Calculated properties

With rev-vdW-DF2, we obtain for AgCuSn2 [P4mm] (remark: doubtful) a mass per unit volume of 8.266 g/cm³. Calculations on C15 MgZn2 (started as R32) with r2SCAN yield a mass per unit volume of 5.359 g/cm³, an average nearest-neighbor distance of 2.718 Å, a length of lattice vector a of 7.271 Å and a minimum Zn–neighbor distance d_min of 2.571 Å. When MgZn2 (η', distorted Ni2In (B8_2) type, P21/m) is measured, the density is 4.34 g/cm³ (density from lattice constants, precipitate in Al-Zn-Mg alloy, electron diffraction). Calculations on HfZrSe4 [#59] with PBE yield a mass per unit volume of 6.735 g/cm³, an average nearest-neighbor distance of 2.685 Å, a length of lattice vector a of 4.629 Å, a lattice parameter b of 4.630 Å, a cell length c of 13.47 Å and a Se-site bond length averaged over the 2 nearest neighbours of 2.686 Å. With PBE+D3(BJ), we obtain for TiS2 [P-3m1] a mass per unit volume of 3.458 g/cm³, an average nearest-neighbor distance of 2.408 Å, a length of lattice vector a of 3.355 Å, a cell length c of 5.517 Å and a Ti-site bond length averaged over the 6 nearest neighbours of 2.408 Å. When it is measured, the density is 3.22 g/cm³ (approximate) and a = 3.4, c = 5.7 Å (1T). With r2SCAN, we obtain for K2PtC2 [P-3m1] a mass per unit volume of 4.161 g/cm³, an average nearest-neighbor distance of 2.103 Å, a length of lattice vector a of 5.134 Å, a cell length c of 5.197 Å and a K-site bond length averaged over the 9 nearest neighbours of 3.256 Å. Experiment gives it a = 5.094, c = 5.227 Å (4 K, neutron powder diffraction). With PBEsol, we obtain for Ga3As2Sb [#44] (remark: doubtful) a mass per unit volume of 5.425 g/cm³. With PBEsol, we obtain for ScCoO3 [Pnma] (at 3 GPa) a mass per unit volume of 5.615 g/cm³, an average nearest-neighbor distance of 1.928 Å and a minimum Co–neighbor distance d_min of 1.890 Å. Calculations on MgCuO2 [#38] with PBE yield a mass per unit volume of 5.190 g/cm³, an average nearest-neighbor distance of 2.109 Å, a length of lattice vector a of 4.243 Å, a lattice parameter b of 4.244 Å, a cell length c of 12.78 Å and a Cu-site bond length averaged over the 6 nearest neighbours of 2.130 Å. With PBEsol, we obtain for TlGaPAs [#160] a mass per unit volume of 6.351 g/cm³, an average nearest-neighbor distance of 2.439 Å, a length of lattice vector a of 4.126 Å, a cell length c of 20.21 Å and a Tl-site bond length averaged over the 4 nearest neighbours of 2.593 Å. With PBE, we obtain for NaVO2 [#12] a mass per unit volume of 4.153 g/cm³, an average nearest-neighbor distance of 2.125 Å, a length of lattice vector a of 5.248 Å, a lattice parameter b of 2.970 Å, a cell length c of 5.704 Å and an interaxial angle β in the conventional cell of 107.7 degrees. In the lab, it shows a = 5.222, b = 2.975, c = 5.649 Å (powder, 20 K, diffraction, on the paper's own axes). With PBEsol, we obtain for V2AuGa [#123] (remark: doubtful) a mass per unit volume of 10.65 g/cm³, an average nearest-neighbor distance of 2.680 Å, a length of lattice vector a of 2.680 Å, a cell length c of 8.002 Å and a V-site bond length averaged over the 13 nearest neighbours of 2.812 Å. With PBEsol, we obtain for Ge2N2O [#36] a mass per unit volume of 4.538 g/cm³, a length of lattice vector a of 9.343 Å, a lattice parameter b of 5.784 Å and a cell length c of 5.126 Å. Measurements on it find a = 9.312, b = 5.755, c = 5.105 Å (time-of-flight neutron diffraction, on the paper's own axes). Calculations on SrTiO3 [P4mm] with PBEsol yield a mass per unit volume of 5.175 g/cm³, an average nearest-neighbor distance of 2.072 Å, a length of lattice vector a of 3.886 Å, a cell length c of 3.899 Å and a Sr-site bond length averaged over the 8 nearest neighbours of 2.728 Å. As measured, SrTiO3 (Pm-3m) has a density of 5.1 g/cm³. With PBEsol, we obtain for CdCePd [P-62m] a mass per unit volume of 9.136 g/cm³, an average nearest-neighbor distance of 2.868 Å, a length of lattice vector a of 7.539 Å, a cell length c of 3.977 Å and a Cd-site bond length averaged over the 12 nearest neighbours of 3.139 Å. When it is measured, a = 7.681 Å. With PBEsol, we obtain for InSb2Ga3N6 [#157] a mass per unit volume of 6.296 g/cm³, an average nearest-neighbor distance of 2.008 Å, a length of lattice vector a of 5.660 Å, a cell length c of 6.195 Å and a Sb-site bond length averaged over the 4 nearest neighbours of 2.340 Å. Calculations on In2SeS [#187] with PBE+D3(BJ) (remark: doubtful) yield a mass per unit volume of 5.094 g/cm³ and a cell length c of 16.35 Å. Calculations on Re2S3Se [#8] with PBE+D3(BJ) yield a mass per unit volume of 8.500 g/cm³, an average nearest-neighbor distance of 2.406 Å, a length of lattice vector a of 12.39 Å, a lattice parameter b of 3.045 Å, a cell length c of 5.750 Å and an interaxial angle β in the conventional cell of 99.64 degrees. With PBE, we obtain for TiZrO4 [#125] a mass per unit volume of 5.220 g/cm³, an average nearest-neighbor distance of 1.932 Å, a length of lattice vector a of 5.129 Å, a cell length c of 4.912 Å and a Ti-site bond length averaged over the 4 nearest neighbours of 1.876 Å. In the lab, TiZrO4 (orthorhombic, Pbcn) shows a density of 5.15 g/cm³ (theoretical density from unit cell). Calculations on ScGaO3 [Pnma] with r2SCAN yield a mass per unit volume of 5.358 g/cm³, an average nearest-neighbor distance of 1.987 Å, a length of lattice vector a of 5.354 Å, a lattice parameter b of 7.489 Å, a cell length c of 5.030 Å and a minimum Ga–neighbor distance d_min of 1.950 Å. With PBEsol, we obtain for HgGaSn2O6 [R3] a mass per unit volume of 8.079 g/cm³, an average nearest-neighbor distance of 2.075 Å, a length of lattice vector a of 5.517 Å, a cell length c of 14.12 Å and a Hg-site bond length averaged over the 3 nearest neighbours of 2.256 Å. With PBE+D3(BJ), we obtain for Al4SeS3 [#164] (P-3m1 order with 0% unlike pairs) a mass per unit volume of 2.652 g/cm³, an average nearest-neighbor distance of 2.348 Å, a length of lattice vector a of 3.592 Å and a cell length c of 31.72 Å. Calculations on MgI2 [R-3m] with PBE+D3(BJ) yield a mass per unit volume of 4.584 g/cm³, an average nearest-neighbor distance of 2.911 Å, a length of lattice vector a of 4.121 Å, a cell length c of 20.55 Å and an I-site bond length averaged over the 3 nearest neighbours of 2.911 Å. Experimentally, MgI2 (P-3m1) has a density of 4.43 g/cm³ (298 K). With r2SCAN, we obtain for InGaN2 [#156] a mass per unit volume of 6.533 g/cm³, an average nearest-neighbor distance of 1.998 Å, a length of lattice vector a of 3.365 Å, a cell length c of 5.509 Å and a Ga-site bond length averaged over the 4 nearest neighbours of 2.004 Å. Calculations on Ta2S5 [Pmm2] with PBE yield a mass per unit volume of 5.418 g/cm³, an average nearest-neighbor distance of 2.353 Å, a length of lattice vector a of 4.696 Å, a lattice parameter b of 8.971 Å, a cell length c of 7.598 Å and an average distance from the S site to its first coordination shell of 2.429 Å. With PBE, we obtain for Hf3SiO8 [#12] a mass per unit volume of 8.371 g/cm³, an average nearest-neighbor distance of 1.926 Å, a length of lattice vector a of 9.285 Å, a lattice parameter b of 6.228 Å, a cell length c of 4.745 Å and an interaxial angle β in the conventional cell of 90.27 degrees. With PBE+D3(BJ), we obtain for S [#152] a mass per unit volume of 2.238 g/cm³, an average nearest-neighbor distance of 2.084 Å, a length of lattice vector a of 4.315 Å, a cell length c of 4.425 Å and a S-site bond length averaged over the 2 nearest neighbours of 2.084 Å. As measured, S (rhombic α, Fddd) has a density of 2.07 g/cm³ (293 K). Calculations on rutile MnF2 [P42/mnm] with PBEsol yield a mass per unit volume of 3.938 g/cm³, an average nearest-neighbor distance of 2.093 Å, a length of lattice vector a of 4.878 Å, a cell length c of 3.294 Å and a Mn-site bond length averaged over the 6 nearest neighbours of 2.120 Å. Measurements on it find a density of 3980 kg/m³ (tetragonal, 298 K) and a = 4.873, c = 3.31 Å (tetragonal, distorted rutile). Calculations on Pb4C3Ge [#156] with rev-vdW-DF2 yield a mass per unit volume of 8.900 g/cm³, an average nearest-neighbor distance of 2.373 Å, a length of lattice vector a of 3.880 Å, a cell length c of 13.42 Å and an average distance from the Pb site to its first coordination shell of 2.343 Å. With PBE, we obtain for Ni (-1.5% biaxial strain in the (001) plane) a mass per unit volume of 9.075 g/cm³, an average nearest-neighbor distance of 2.451 Å, a smallest first-neighbour distance of nickel of 2.451 Å, a longest Ni bond length in the first coordination shell of 2.490 Å and an ε_⊥ (normal to the (001) plane) of 1.658 %. When unstrained Ni (cubic, Fm-3m) is measured, the density is 8.9 g/cm³ (293 K). Calculations on SbGaNAs [R3m] with PBEsol yield a mass per unit volume of 5.938 g/cm³, an average nearest-neighbor distance of 2.295 Å, a length of lattice vector a of 3.293 Å, a cell length c of 25.05 Å and a Sb-site bond length averaged over the 3 nearest neighbours of 2.689 Å. With PBE+D3(BJ), we obtain for InSb3Se2Te4 [#160] a mass per unit volume of 6.529 g/cm³, an average nearest-neighbor distance of 2.934 Å, a length of lattice vector a of 4.191 Å, a cell length c of 57.62 Å and an In-site bond length averaged over the 3 nearest neighbours of 2.740 Å. Calculations on LiAgO [#216] with PBEsol yield a mass per unit volume of 5.809 g/cm³, an average nearest-neighbor distance of 2.299 Å, a length of lattice vector a of 5.308 Å and an O-site bond length averaged over the 8 nearest neighbours of 2.299 Å.